* niobium disulphide (NbS2), freestanding sheet: r2SCAN density of states at the Fermi energy 0.958 states/eV per atom
* SnSi3Ge4 (P-43m), +2% biaxial strain in the (001) plane, other dimensions held: GFN1-xTB (tight binding) (remark: without LO-TO splitting) top zone-centre optical mode 306 cm⁻¹
* VNbN2 (#156): MACE-MPA-0 (machine-learned potential) (remark: doubtful: it relaxed to a cell whose proportions differ from the given one's by over 8%) Hill shear modulus 36.62 GPa, Young's modulus (Voigt–Reuss–Hill average) 102.8 GPa, elastic stiffness c11 243.7 GPa, elastic stiffness c12 179.1 GPa, elastic stiffness c13 139.9 GPa, elastic stiffness c33 210.0 GPa
* rubidium chloride (RbCl) (#221), under biaxial strain of -2.4% in the (110) plane: MACE-MPA-0 (machine-learned potential) mean atomic volume 30.7 Å³/atom; vs observed: unstrained RbCl (Fm-3m): volume = 35.63 Å³/atom (diffraction)
* NaBiZr2O6 (R3), +2% biaxial strain in the (10-10) plane: PBEsol lowest zone-center optical phonon frequency (negative if imaginary) 102.5 cm⁻¹, mean clamped-ion dielectric constant 5.189, isotropically averaged refractive index n(λ → ∞) 2.278
* HfTi2NbN4 (#10), under +0.75% shear between [100] and [010]: PBE mean nearest-neighbour distance 2.163 angstrom, shortest bond length from Hf to its first coordination sphere 2.212 angstrom, first-shell Hf bond distance (max.) 2.219 angstrom
* beta-Ti3Au: r2SCAN (remark: doubtful: the average over energy may be far from the value at the Fermi level itself, and can even change the other way) electronic density of states near the Fermi level (within about 0.2 eV) 0.899 states/eV per atom
* RuNbO4 (Cmmm), +2% biaxial strain in the (001) plane: SevenNet-0 (machine-learned potential) mean atomic volume 11.8 Å³/atom
* CrFe2Al (#225): PBEsol electronic density of states near the Fermi level (within about 0.2 eV) 1.166 states/eV per atom, average band velocity magnitude at E_F 1.170 10⁵ m/s, electron spin polarization in an energy window around E_F 79.12 %, largest local magnetic moment (spin contribution) 0.970 Bohr magnetons
* Al3PAs2 (P3m1): PBE mean atomic volume 22.6 Å³/atom
* SrTaNb2O6 (#38), under biaxial strain of -1% in the (100) plane: LDA cell length a 2.917 angstrom, b 11.50 angstrom, c 7.216 angstrom, crystallographic density D_x 7.551 g/cc, mean nearest-neighbour distance 2.018 angstrom, shortest bond length from O to its first coordination sphere 1.907 angstrom
* HfSnPtSe6 (#156), +2% uniaxial strain parallel to [1-100]: PBE+D3(BJ) average lateral strain -0.679 %
* Cs2Sn2Br3I3 (#47): PBE mean atomic volume 45.8 Å³/atom
* Heusler FeCo2In, +1% uniaxial strain parallel to [111]: PBE average band velocity magnitude at E_F 5.474 10⁵ m/s, largest local magnetic moment (spin contribution) 2.868 Bohr magnetons
* InBN2 (R3m): HSE06 computed energy gap 1.95 eV
* PbMg2I6 (#160): LDA average electron effective mass 0.52 m_e
* W3MoSe4Te4 (#156): MACE-MPA-0 (machine-learned potential) (remark: doubtful: it includes the strain energy of another functional's geometry) formation energy from the elements -0.34 eV per atom
* cadmium antimonide (CdSb) (#61), under biaxial strain of +0.75% in the (001) plane: LDA computed energy gap 0.00 eV; vs observed: unstrained CdSb (Pbca): band gap = 0.45 eV (300 K, quoted from Ermanis and Miller)
* ZrNbN2 (#123), under biaxial strain of -4.5% in the (001) plane: revPBE electronic density of states near the Fermi level (within about 0.2 eV) 0.380 states/eV per atom, average band velocity magnitude at E_F 8.961 10⁵ m/s, strain energy 110.4 meV atom⁻¹, average in-plane stress (tensile positive) -38.10 GPa
* NiN6H12O4 (#12), uniaxial strain ∥ [010]: +3.6%, transverse dimensions constant: r²SCAN+rVV10 net magnetization 0.09 μB per atom
* Ga2Al3P3As2 (#8), under biaxial strain of -3% in the (100) plane: LDA directional harmonic mean hole mass ⟨1/m_h*⟩⁻¹ 0.253 m_e, strain energy 20.82 meV atom⁻¹, average in-plane stress (tensile positive) -5.464 GPa
* tantalum diarsenide (TaAs2) (#139): PET-MAD-S 1.6 (machine-learned potential) mean atomic volume 16.7 Å³/atom
* Zr5C2N3 (#166), under biaxial strain of -2.4% in the (0001) plane: PBEsol electronic density of states near the Fermi level (within about 0.2 eV) 0.254 states/eV per atom, strain energy 23.95 meV atom⁻¹, average in-plane stress (tensile positive) -13.32 GPa
* Si2GeSn (#25), under +4.5% shear between [100] and [001]: PBEsol strain energy 8.017 meV atom⁻¹, shear stress τ 2.399 GPa
* MnIr6Zn5C3 (#51): PBE largest local magnetic moment (spin contribution) 2.290 Bohr magnetons
* Ba2MnHgS4 (P4/mmm), spins alternating (100) planes: HSE03 net magnetization 0.00 μB per atom
* AuIn (#164): PBEsol computed energy gap 0.00 eV; vs observed: AuIn (phase not stated): band gap = 0 eV (a metal, no gap)
* NaAgCl2 (#123): MACE-MPA-0+D3(BJ) (machine-learned potential) Hill shear modulus 12.37 GPa, Young's modulus (Voigt–Reuss–Hill average) 33.30 GPa, elastic stiffness c11 50.97 GPa, elastic stiffness c12 34.04 GPa, elastic stiffness c13 22.41 GPa, elastic stiffness c33 63.73 GPa
* HoMn4Al8 (#139): PBE formation energy from the elements -0.35 eV per atom
* Cs2ClBr (#123): PBEsol directional harmonic mean hole mass ⟨1/m_h*⟩⁻¹ 1.017 m_e
* Mn2CoNi (P4/mmm): PET-OMat-S (machine-learned potential) elastic stiffness c44 101.5 GPa, Poisson's ratio from the Hill-averaged bulk and shear moduli 0.309, polycrystalline longitudinal sound velocity 5.829 km s⁻¹, shear sound speed (polycrystalline) 3.066 km s⁻¹, Debye temperature (elastic) 445.2 K
* GaAl4P4As (R3m), at 6 GPa: PBEsol (remark: without LO-TO splitting) top zone-centre optical mode 497 cm⁻¹